Computed values

## Ca2Ni(OH)6 in P21/c
r2SCAN+U results
volumetric mass density: 3.13 g/cm3
E_hull (compound itself excluded from the hull): 3 meV per atom

## AgCd₂AlO₄ in I-42m, tetragonal
DD-RSH-CAM with spin-orbit coupling results
calculated bandgap: 2.4 eV

## IrAuIn₄ in P4/mmm, tetragonal
the Boltzmann equation for a metal (r2SCAN, scaled by Ziman's formula, with PBEsol's spin-orbit correction) results
r2SCAN Ziman electron-phonon resistivity at 77 K, SOC-corrected where applicable: 2.48 μΩ cm

## MgZn4Te5 in P3m1
HSEsol results
ΔEf: -0.7 eV/atom

## ZrFe₄Si₂ in Pnnm, orthorhombic
r2SCAN results
volumetric mass density: 6.55 g/cm3
E_hull (compound itself excluded from the hull): 19 meV per atom
cohesion energy: 5.22 eV/atom
Fermi-level density of states: 0.53 per eV per atom
experimental value: ZrFe4Si2 (P42/mnm): density = 6.63 g/cm³

## WFeB in Pnma, orthorhombic
r2SCAN, with independent particles results
film extinction coefficient at 365 nm: 2.82
real part of the film's complex refractive index at 365 nm: 2.98

## Ba4BiAsO in I4mm
r2SCAN+rVV10 results
net spin moment: 0.0 μB per atom

## SrRhAl₄ in Pmma, orthorhombic
r2SCAN results
ΔEf: -0.6 eV/atom

## LaPtAg in Cmcm, orthorhombic
r2SCAN results
ΔEf: -0.8 eV/atom

## pyrochlore terbium tin oxide
r2SCANh results
remark: 4f moments left out
net spin moment: 0.0 μB per atom
experimental value: net moment = 0.4 μB/atom (the net moment of a non-collinear order, at 0.1 K, by neutron diffraction, on a powder)

## PtAu3 in R-3m
r2SCAN results
B0: 181 GPa

## K6Si10O23 in Amm2
at 0 K, r2SCAN results
maximum rij^S: 1.51 pm/V
maximum clamped electro-optic figure of merit n³r: 5.34 pm/V
maximum ratio of clamped n³r to the dielectric constant in the field direction: 0.68 pm/V

## Li₄Co₃Sn₃Sb₂O₁₆ in Cm, monoclinic, gap: HSE06, wavelength: 193, period: 100, width: 30, height: 150
r2SCAN+U with the gap of HSE06, with independent particles results
real part of the film's complex refractive index at 193 nm: 2.11
film extinction coefficient at 193 nm: 0.50

## K₂AgSb in Cmcm, orthorhombic
phonons at Γ and the response to a field (r2SCAN) results
zero-frequency dielectric constant ε(0) given to AMSET: 10.7
effective polar optical phonon energy: 15 meV

## CuHg₂BS₄ in I-4, tetragonal
Boltzmann equation in the hybrid HSE06 results
proportion of κ_lat carried by interband phonon tunnelling at 300 K in HSE06: 12.46 %
lattice thermal conductivity anisotropy ratio κ_max/κ_min at 300 K (BTE, HSE06): 1.26
smallest eigenvalue of κ_lat (HSE06, phonon BTE, T = 300 K): 0.94 W/(m K)
average frequency-normalised phonon broadening at 300 K at the HSE06 level: 4.5 %
average lattice thermal conductivity at 300 K from the Boltzmann transport equation (HSE06): 1.10 W/(m K)

## ZrOTe in P4/nmm
r2SCAN+rVV10 results
cell volume per atom: 20 Å³ per atom